WC run on GaAlNP [#8], (010)-oriented surface, 3.5 Å film finished: IP = 5.73 eV
PW91 run on B20 CoSi [P213], (001) surface, 4.4 Å film (remark: doubtful: it includes the strain energy of another functional's geometry) finished: surface energy = 1.80 J/m^2
LDA run on Cu, (311)-oriented surface, 17.0 Å film finished: electron work function = 4.84 eV; vs experiment: work function 4.42 eV ((311) face)
r2SCAN run on LiSi2N3, (110) film, about 9 Å thick (on the ordered crystal's own axes), with Ag for the outermost Li finished: IP = 4.75 eV